Calculated properties

mBJ run on stishovite (silica) finished: computed maximum bandgap in the neighbourhood of the Fermi energy = 6.808 eV, computed E_gap (HOMO-LUMO) = 6.808 eV; vs measured: optical gap 8.75 eV (single crystal, 290 K, optical absorption threshold)
PBE+D3(BJ) run on GaInAsSb [P3m1] finished: computed E_gap (HOMO-LUMO) = 0.000 eV